t-tellurium by PBE+D3 => cell volume per atom 33 A^3/atom [experiment: volume = 34.00 Å³/atom (diffraction)]
InAlSb<sub>2</sub> (P-4m2, #115), external pressure of 2 GPa by DFT-PBEsol => cell volume per atom 31 A^3/atom
trirutile MgBi<sub>2</sub>O<sub>6</sub> by DFT-PBE => cell volume per atom 13 A^3/atom
Pb<sub>3</sub>ZrNb<sub>2</sub>O<sub>9</sub> (Pm, #6) by DFT-PBEsol => cell volume per atom 14 A^3/atom